Calculated properties

We ran vdW-DF-cx on ScWF6 in Fm-3m and found that its density of states within about 0.2 eV of the Fermi energy is 1.373 states/eV per atom.

When ZnAgAl2 in P4/mmm is calculated with v2-sregTM, the density of states within about 0.2 eV of the Fermi energy is 0.333 states/eV per atom.

We ran optB86b-vdW on VGeW in I4mm and found that its density of states within about 0.2 eV of the Fermi energy is 0.988 states/eV per atom and its mean carrier speed at the Fermi energy is 3.116 10⁵ m/s.

When Ni3SnN in Pm-3m is calculated with LDA, the density of states within about 0.2 eV of the Fermi energy is 0.764 states/eV per atom.

We ran HSE06 on TiW2 in P-3m1 and found that its density of states within about 0.2 eV of the Fermi energy is 0.773 states/eV per atom and its mean carrier speed at the Fermi energy is 4.441 10⁵ m/s.

We ran r²SCAN+SOC on MnAl3 in Pm-3m (P = 12 GPa) and found that its density of states within about 0.2 eV of the Fermi energy is 0.451 states/eV per atom, its max. atomic spin moment ms is 2.280 Bohr magnetons and its largest orbital moment magnitude on any atom is 0.009 Bohr magnetons.

When HfPt5Al4 in P4/mmm is calculated with PBEsol, the density of states within about 0.2 eV of the Fermi energy is 0.427 states/eV per atom.

We ran TPSS on B20 PtAl in P2_13 and found that its density of states within about 0.2 eV of the Fermi energy is 0.210 states/eV per atom.

When HfTa2N in P4/nmm is calculated with vdW-DF, the density of states within about 0.2 eV of the Fermi energy is 0.673 states/eV per atom.

We ran WC on Pt4Zn3Al in I4/mmm and found that its density of states within about 0.2 eV of the Fermi energy is 0.213 states/eV per atom.

When Cu2Si in R-3m is calculated with r²SCAN, the density of states within about 0.2 eV of the Fermi energy is 0.249 states/eV per atom, the polarization-averaged intraband plasma energy is 7.217 eV, the Drude ħω_p (ab-plane component) is 7.524 eV, the c-axis Drude plasma frequency is 6.560 eV, the orientation-averaged ρλ product is 9.619 10⁻¹⁶ Ω m² and the ρ0λ within the basal plane is 8.971 10⁻¹⁶ Ω m².

We ran r²SCAN on NbWMoC3 in Cm and found that its density of states within about 0.2 eV of the Fermi energy is 0.470 states/eV per atom, its polarization-averaged intraband plasma energy is 4.168 eV and its orientation-averaged ρλ product is 12.20 10⁻¹⁶ Ω m².

We ran r²SCAN+rVV10 on Co2N in Pnnm (shear strain of +1.8% between the [001] and [100] directions) and found that its density of states within about 0.2 eV of the Fermi energy is 0.784 states/eV per atom, its total energy per atom referenced to zero strain is 1.076 meV per atom and its shear stress is 2.172 GPa.

When Heusler YPd2Sn is calculated with LDA, the density of states within about 0.2 eV of the Fermi energy is 0.509 states/eV per atom and the mean carrier speed at the Fermi energy is 5.033 10⁵ m/s.

We ran WC on CsCl-type RhIn in Pm-3m (-1.6% biaxial strain in the (110) plane) and found that its density of states within about 0.2 eV of the Fermi energy is 0.572 states/eV per atom and its mean carrier speed at the Fermi energy is 4.146 10⁵ m/s.

Experiment gives unstrained Nb (Im-3m) a plasma energy of 7.91 eV (from infrared Drude fit, optical), a plasma energy of 7.21 eV (from infrared Drude fit, optical) and a product of resistivity and mean free path of 3.72 10⁻¹⁶ Ω m² (the material constant of Mayadas et al.). When Nb in Im-3m (biaxial ε∥ = +2%, (001) plane) is calculated with r²SCAN, the density of states within about 0.2 eV of the Fermi energy is 1.509 states/eV per atom, the mean carrier speed at the Fermi energy is 5.516 10⁵ m/s, the polarization-averaged intraband plasma energy is 9.046 eV, the Drude ħω_p (ab-plane component) is 8.910 eV, the c-axis Drude plasma frequency is 9.313 eV and the orientation-averaged ρλ product is 4.038 10⁻¹⁶ Ω m².